Simulation summary

Cu (copper) (space group Fm-3m), (221) face, vicinal to (111), no surface reconstruction | DFT-PBEsol (remark: not checked against measurements) | WF 4.64 eV [experimental value: Cu (Fm-3m): work function = 4.59 eV]
Mo5Si3 (pentamolybdenum trisilicide) (space group I4/mcm), (110) face, outer planes as cut: Mo2/Si/Mo2/Mo2Si2 at depths of 0.0/0.1/1.0/2.4 Å, axes: 9.7 × 9.7 × 4.9 Å | r2SCAN+rVV10//rev-vdW-DF2 (remark: not checked against measurements) | WF 4.57 eV
WSi2 (tungsten disilicide), (3 2 -1) facet, C11b structure, unreconstructed, vicinal to (110), lowest-energy edge termination in PBEsol at midway chemical potentials, whose least coordinated atom is Si with 5 neighbours, stoichiometric | r2SCAN+rVV10 on rescaled PBEsol geometries (remark: not checked against measurements) | WF 4.52 eV
Al3Ta (space group I4/mmm), (112) surface, axes: 3.8 × 3.8 × 8.6 Å | RPBE//rev-vdW-DF2 (remark: not checked against measurements) | WF 4.24 eV [experimental value: Al3Ta (phase not stated): work function = 3 eV (1500 K, approximate)]
VSi2 (vanadium disilicide) (space group P6_222), (11-22) face, outer planes as cut: VSi2/VSi2/VSi/Si at depths of 0.0/0.3/0.6/0.7 Å | r2SCAN+rVV10//rev-vdW-DF2 (remark: not checked against measurements) | WF 4.66 eV [experimental value: VSi2 (P6222): work function = 3.2 eV (298 K)]
NiSi2 (nickel disilicide) (space group Fm-3m), (311) face, outer planes as cut: Si/Ni/Si/Si at depths of 0.0/0.4/0.8/1.6 Å | optB88-vdW//rev-vdW-DF2 (remark: not checked against measurements) | WF 5.05 eV [experimental value: NiSi2 (Fm-3m): work function = 5.03 eV]
PtSi (platinum silicide) (space group Pnma), (001) face, outer planes as cut: Si/Pt/Pt/Si at depths of 0.0/0.7/1.3/2.0 Å, axes: 5.7 × 3.6 × 6.0 Å | rev-vdW-DF2 (remark: not checked against measurements) | WF 4.93 eV [experimental value: PtSi (Pnma): work function = 4.97 eV]
CoSi (cobalt monosilicide) (space group P2_13), (210) face, outer planes as cut: Co/Si/Si/Co at depths of 0.0/0.1/0.2/0.3 Å | RPBE//rev-vdW-DF2 (remark: not checked against measurements) | WF 4.45 eV [experimental value: CoSi (P213): work function = 4.87 eV (polycrystal)]
CoSi2 (cobalt disilicide), (553) face, fluorite-type, no reconstruction, stepped surface with (111) terraces ending in a full Si-Co-Si layer, edge termination ranked second in stability by PBEsol at the midpoint of the chemical potential range, minimum coordination number 4 (on Si), 1 extra Si atom per period with respect to the crystal and its terraces | DFT-PBEsol (remark: not checked against measurements) | WF 5.14 eV
Co (cobalt) (space group P6_3/mmc), (01-18) face, vicinal to (0001), no surface reconstruction | DFT-PBEsol (remark: not checked against measurements) | WF 4.77 eV [experimental value: Co (phase not stated): work function = 5 eV (typical literature value)]
Mo(110) with Ir in a quarter of its top layer | DFT-PBEsol (remark: the added element's arrangement is assumed) | WF 4.71 eV
MoSi2 (molybdenum disilicide), (320) face, C11b structure, unreconstructed, vicinal to (110) | LDA on rescaled PBEsol geometries (remark: not checked against measurements) | WF 4.64 eV
IrSi (space group Pnma), (110) surface, outer planes as cut: Si/Si/Ir2/Si at depths of 0.0/0.4/0.9/1.4 Å, axes: 5.6 × 3.3 × 6.3 Å | rev-vdW-DF2 (remark: not checked against measurements) | WF 4.83 eV [experimental value: IrSi (Pnma): work function = 5.08 eV (photoemission in UHV)]
bare TiN(111), ending in Ti | rev-vdW-DF2 | WF 4.71 eV
Re(2 ML)/Ru(0001) (pseudomorphic) | r2SCAN+rVV10 (remark: the added element's arrangement is assumed) | WF 5.31 eV
(110) surface of tungsten with a 2×1 superstructure of oxygen in threefold hollows at half-monolayer coverage | RPBE on r2SCAN+rVV10 geometries | WF 4.87 eV
WAl5 (10-11) surface (space group P6_322), outer planes as cut: Al/W/Al/Al at depths of 0.0/0.3/0.6/1.0 Å | r2SCAN+rVV10//rev-vdW-DF2 (remark: not checked against measurements) | WF 4.11 eV
VAl3 (vanadium trialuminide) (space group I4/mmm), (102) face, axes: 3.8 × 3.8 × 8.3 Å | rev-vdW-DF2 (remark: not checked against measurements) | WF 4.26 eV
CuAl2 (space group I4/mcm), (112) surface, outer planes as cut: Al/Al2Cu2/Al/Al at depths of 0.0/0.7/1.3/2.1 Å, axes: 6.0 × 6.0 × 4.9 Å | RPBE//rev-vdW-DF2 (remark: not checked against measurements) | WF 4.18 eV
NiSi (nickel monosilicide) (space group Pnma), (111) face, outer planes as cut: Ni/Si/Si/Ni at depths of 0.0/0.1/0.2/0.3 Å, axes: 5.2 × 3.4 × 5.6 Å | optB88-vdW//rev-vdW-DF2 (remark: not checked against measurements) | WF 4.91 eV [experimental value: NiSi (Pnma): work function = 4.82 eV]
NiAl (nickel monoaluminide) (space group Pm-3m), (2 -1 1) facet, unreconstructed, vicinal to Al-ended (100), lowest-energy edge termination in PBEsol at midway chemical potentials, whose least coordinated atom is Al with 6 neighbours, stoichiometric | r2SCAN+rVV10 on rescaled PBEsol geometries (remark: not checked against measurements) | WF 4.08 eV
pristine ZrN (100) facet | r2SCAN on r2SCAN+rVV10 geometries | WF 2.30 eV
Rh2Si (111) surface (space group Pnma), outer planes as cut: Rh/Rh/Rh/Rh at depths of 0.0/0.1/0.3/0.5 Å, axes: 5.5 × 3.9 × 7.4 Å | r2SCAN+rVV10//rev-vdW-DF2 (remark: not checked against measurements) | WF 4.33 eV
Ge/Ir(111) surface alloy with 0.25 ML Ge in the top layer | r2SCAN+rVV10 (remark: the added element's arrangement is assumed) | WF 5.25 eV